Calculated properties

Compound, Space group, System, Functional, Remark, Result, observed
B₃AsP₂, No. 44, -, r²SCAN+rVV10, -, B_0 162 GPa, -
ScAgC, No. 2, -, r2SCAN, -, volume 14.9 Å³/atom, -
TcCCl₇, No. 14, -, r²SCAN+rVV10, -, E_form -0.70 eV atom⁻¹, -
ZrRuF₈, No. 10, -, r²SCAN+rVV10, the magnetic order is undecided, site magnetic moment (max.) 1.06 Bohr magnetons; J_s 0.18 T; energy by which FM order is favored over the best competing order -1 meV per magnetic atom, -
MgVO2, Fd-3m, -, r²SCAN+U, -, B_0 176 GPa, -
Mo₃S₇, No. 2, -, r²SCAN+rVV10, -, volume 19.1 Å³/atom, -
V₄Pd₅Cu, No. 83, -, PBEsol, -, density 9.81 g/cc; E_compound − E_competing phases 59 meV/atom; DOS at E_F 1.01 per eV per atom, -
BaLaCoRuO₆, No. 4, "double counting: following, kelvin: 600", PBEsol+DMFT at 600 K, -, relative spectral weight of the magnetic ions at the poorer edge of that gap 41 %, -
CeCoB₄, No. 123, (111) face, r2SCAN, -, WF 3.85 eV, -
CsBaBi, No. 216, (331) face, r²SCAN+rVV10, -, surface formation energy 0.29 J m⁻², -
La2Fe3RhGe4, P-4m2, -, r2SCAN, -, volume 18.5 Å³/atom, -
BaSr3Ti2Tc2O12, P4/mmm, -, r2SCAN, -, density 5.94 g/cc; E_compound − E_competing phases 7 meV/atom; cohesion energy 6.11 eV atom⁻¹, -
Zn2(CO3)S, Pmma, -, r²SCAN+rVV10, -, net spin moment 0.00 μ_B/atom, -
MgNiAl₂O₆, No. 148, -, r2SCAN, -, B_0 223 GPa, -
La3Rh2Pt, Cmcm, -, r2SCAN, -, calculated energy gap 0.00 eV, -
orthorhombic beryllium silicon nitride, No. 33, -, AFQMC on the volume (against r²SCAN), -, volume correction ΔV/V from AFQMC 0.4 %, -
Cs₃FeI₅, No. 65, -, r²SCAN+U+rVV10, -, E_form -1.32 eV atom⁻¹, -
SiF4, I-43m, -, diffusion Monte Carlo on cohesion (with LDA's fixed nodes), -, DMC atomization energy per atom 5.11 eV atom⁻¹, -
ZrTiVO₆, No. 40, -, r²SCAN+U, -, E_form -3.11 eV atom⁻¹, -
V₃O₄, No. 141, transition: Néel, HSE06 fit to orders, from a doubtful fit, Curie-Weiss temperature from HSE06 energy mapping -373 K, -
VCuSi, C2/c, -, r2SCAN, the magnetic order is undecided, net spin moment 0.06 μ_B/atom, -
CeTiGe₂, No. 57, -, r2SCAN, -, E_form -0.54 eV atom⁻¹, -
Hf₃Ti₄Fe₁₆Cu, No. 215, -, r2SCAN, -, calculated energy gap 0.00 eV, -
CsPN2, C2/c, -, HSE06, -, calculated energy gap 4.60 eV, -
Sn₅Te₄, No. 164, -, r²SCAN+rVV10, -, volume 32.4 Å³/atom, -
FePtTe₃, No. 7, -, r2SCAN, -, modulus of rigidity (G) 15 GPa; elastic modulus 38 GPa, -
potassium monoxide, No. 62, -, r2SCAN, -, volume 19.8 Å³/atom, K2O (Fm-3m): volume 22.22 Å³/atom (diffraction)
Mn₂Te₃, No. 163, (2-1-12) face, r2SCAN, -, WF 5.02 eV, -
BiCdTe, No. 166, -, optB86b-vdW, -, volume 34.4 Å³/atom, -
MnMo₂O₇, No. 15, -, r2SCAN, not an altermagnet, maximum spin polarization of the current over all directions 0.00 %; maximum altermagnetic splitting ΔE_max 0.00 eV; average altermagnetic spin splitting 0.000 eV, -
Ba2Cu2Se3, P21/m, -, r2SCAN, -, E_form -1.34 eV atom⁻¹, -
NiFeHfO₅, No. 55, -, r²SCAN+U, -, site magnetic moment (max.) 1.86 Bohr magnetons; J_s 0.00 T; energy by which FM order is favored over the best competing order -24 meV per magnetic atom, -